First-principles data

Zn2Ga3AlO8 (R-3m), -1.5% biaxial strain in the (0001) plane / PBEsol+D3(BJ) / calculated band gap 2.96 eV
ZnTlInSnP4 (No. 82) / PBEsol+D3(BJ) / hole mass (harmonic mean over directions) 0.090 m_e
WGeSi (No. 22) / TM / density of states within about 0.2 eV of the Fermi level 0.397 states/eV per atom
LaYPd2Ga2 (No. 164) / MACE-MPA-0 (machine-learned potential) / volume 21.6 Å³/atom
CaCu2GaSi (No. 107), lattice parameters set to CaRh2GaSi values / r2SCAN / phonon-limited resistivity at 300 K 15.0 μΩ cm
Li2CaSiSe4 (No. 82) / OFR2 / calculated band gap 2.76 eV
Zn6In2N (No. 225) / HISS (remark: without LO-TO splitting) / top optical phonon 248 cm-1
NbSn3S8 (No. 164) / r2SCAN+rVV10 / lattice constant a 7.313 Å / lattice constant c 5.871 Å / density 4.308 g/cm³ / mean distance to the nearest neighbour 2.525 Å
Sr2MgZn (R3m) / MS-B86bl / density of states within about 0.2 eV of the Fermi level 0.981 states/eV per atom / mean Fermi velocity 4.407 10⁵ m/s
CaMgRb2I6 (No. 6) / HSE06 / calculated band gap 3.92 eV
palladium ditelluride (PdTe2) (No. 58) / optB88-vdW / volume 27.1 Å³/atom; vs expt.: PdTe2 (P-3m1): volume 23.90 Å³/atom (113 K, diffraction)
Ti3Co2Cu3 (No. 189) / r2SCAN / energy of formation -0.16 eV/atom
HfSnPtSe6 (No. 146), at 3 GPa / rVV10 (remark: without LO-TO splitting) / top optical phonon 212 cm-1
BeZn4Se2Te3 (No. 8), at 2 GPa / HSE06 / calculated band gap 2.22 eV
Zn5STe4 (Imm2) / r2SCAN / mean electron mass 0.14 m_e
IrTeCl (P3m1) / PET-MAD-S 1.6+D3(BJ) (machine-learned potential) / lowest optical phonon at the zone centre (negative if imaginary) 160.5 cm⁻¹ / mean lattice thermal conductivity at 300 K 14.21 W/(m K) / lattice thermal conductivity across the c axis at 300 K 20.56 W/(m K) / lattice thermal conductivity along the c axis at 300 K 1.526 W/(m K) / mean lattice thermal conductivity at 300 K with a single isotope of each element 14.45 W/(m K)
Pb2SnZnTe4 (No. 6) / MACE-MPA-0 (machine-learned potential) / bulk modulus 14 GPa
HgZn2S3 (No. 160) / MACE-MPA-0 (machine-learned potential) / volume 22.4 Å³/atom
MgZnO2 (No. 156), +1% (0001) biaxial strain / SCAN / calculated band gap 2.07 eV; vs expt.: MgZnO2 (alloy, P63mc): band gap 4.5 eV (film)
AgGaSe2O8 (C2/m) / DD-PBE0 / calculated smallest direct gap 4.593 eV
BeMg2Zn2Te5 (No. 160), +2.4% uniaxial strain parallel to [1-100] / r2SCAN / calculated band gap 2.03 eV
Ca2PdPtGe6 (No. 38) / HSEsol / volume 19.3 Å³/atom
Sr2SnSe3 (No. 164) / MACE-MPA-0 (machine-learned potential) / shear modulus (Hill average) 25.67 GPa / Young's modulus (Hill average) 64.08 GPa / elastic constant C11 75.97 GPa / elastic constant C12 22.21 GPa / elastic constant C13 30.38 GPa / elastic constant C33 63.79 GPa
TaRh2 (No. 63), -2.4% (010) biaxial strain / HISS / density of states within about 0.2 eV of the Fermi level 0.422 states/eV per atom / energy relative to the unstrained cell 25.18 meV/atom / mean in-plane stress, positive in tension -11.22 GPa
AgGaP2Se4S2 (No. 5) / optB88-vdW / volume 23.6 Å³/atom
Y6BiO12 (No. 148) / r2SCAN / volume 13.9 Å³/atom
L21 TaCo2Al, -0.75% (001) biaxial strain / PBEsol+DMFT / largest lasting moment of a d shell in the paramagnet 0.488 μB / largest instantaneous moment of a d shell 1.455 μB / mass enhancement of the quasiparticles 1.873
Fe2BiNbO6 (R3) / TASK / net moment 0.80 μB/atom
BaAl2C2 (No. 164), lattice parameters set to SrAl2C2 values / PBEsol / calculated band gap 0.00 eV
In3Al2Sb5 (R3m) / PBEsol / energy of formation -0.08 eV/atom
Li2TiN2 (No. 164), +1.2% uniaxial strain parallel to [1-100] / r2SCAN / lowest optical phonon at the zone centre (negative if imaginary) 72.03 cm⁻¹ / mean electronic relative permittivity 8.846 / long-wavelength refractive index (mean over directions) 2.974
Ba3SeO6 (No. 148) / PBEsol / lattice constant a 6.101 Å / lattice constant c 14.45 Å / density 6.276 g/cm³ / mean distance to the nearest neighbour 2.077 Å